NiRu2Pt [P-6m2] by DFT-r2SCAN -> density of states within about 0.2 eV of the Fermi energy 1.200 states/eV per atom, avg. Fermi velocity v_F 3.194 10⁵ m/s
titanium tetrachloride [C2/c] by PBE+D3(BJ) -> calculated minimum direct energy gap 2.464 eV
diamond-structure lead by DFT (LDA) -> density of states within about 0.2 eV of the Fermi energy 0.287 states/eV per atom, avg. Fermi velocity v_F 8.042 10⁵ m/s
VZr4Ti3Si8 [Pm] by MACE-MPA-0 (machine-learned potential) -> V/N 16.1 Å^3/atom
Hf2MoNbN4 [P-6m2] by DFT-r2SCAN -> V/N 10.9 Å^3/atom
hexagonal zinc telluride [P63mc], +1.5% biaxial strain in the (0001) plane by DFT-PBEsol (remark: without LO-TO splitting) -> highest-frequency Γ mode without LO–TO splitting 176 cm-1; vs lab value: unstrained ZnTe (F-43m): highest zone-centre phonon = 176.8 cm⁻¹ (inelastic neutron scattering at room temperature)
silicon carbide [Pmm2], +1.5% biaxial strain in the (100) plane by DFT-PBE -> density of states within about 0.4 eV of the Fermi energy 0.132 states/eV per atom
Pb4CdSe5 [I-4m2] by PBE+D3(BJ) -> m_e* 0.59 m_e